DFT results

(001) LiTiO2 surface (space group I4_1/amd, No. 141), 8.4 Å film; r2SCAN meta-GGA; E_vac − E_F 2.2 eV
molybdenum ditelluride (space group P2_1/m, No. 11), nanosheet, 1 layer; DFT-LDA; E_vac − E_F 4.7 eV [measured: MoTe2 (1T' (monoclinic), P21/m): work function = 4.5 eV (film, UPS)]
(010) RhCo surface (space group Amm2, No. 38), 3.7 Å film; r2SCAN meta-GGA; E_vac − E_F 4.7 eV
(100) Ni2MnGa surface (space group I4/mmm, No. 139), 7.6 Å film; GGA-PBE; E_vac − E_F 4.4 eV
YTaSe6 (space group Pm), sheet, 1 layer; DFT-LDA (remark: doubtful); E_vac − E_F 5.7 eV
(100) MnP-type nickel monosilicide surface (space group Pnma, No. 62), 7.8 Å film; GGA-PBE; E_vac − E_F 4.8 eV [measured: NiSi (Pnma): work function = 4.84 eV]
Pd2In3 (space group P-3m1), (0001) surface, 5.6 Å film; GGA-PBE; E_vac − E_F 4.3 eV
CoCu2 (space group Fm-3m), (311) surface, 4.9 Å film; r2SCAN meta-GGA (remark: doubtful: the cells may differ in a second way, such as a distortion that only some of them made, so their differences needn't come from the stated change); E_vac − E_F 4.2 eV